Simulation summary

1. rock-salt CsF in Fm-3m: PBEsol Poisson's ratio ν_H in the Hill approximation 0.316, speed of sound (longitudinal, polycrystalline) 2.920 km/s, transverse wave speed c_T in a polycrystalline solid 1.514 km/s, Debye temperature from elastic constants 169.4 K [experiment: Poisson's ratio = 0.318 (Voigt-Reuss-Hill average of Haussühl's measured elastic constants), Debye temperature = 245 K]
2. HfSnS2Se2, sheet, +1.5% uniaxial strain along a shortest lattice vector, other dimensions held: PBE strain energy 1.790 meV atom⁻¹, 2D uniaxial stress σ (positive in tension) 0.993 N/m
3. TiHfPb₂O₆ in Imm2, #44: r²SCAN atomic volume 13 Å³ per atom
4. GaSbCl in P-3m1: r²SCAN+rVV10 DOS within ~0.2 eV of E_F 0.323 states/eV per atom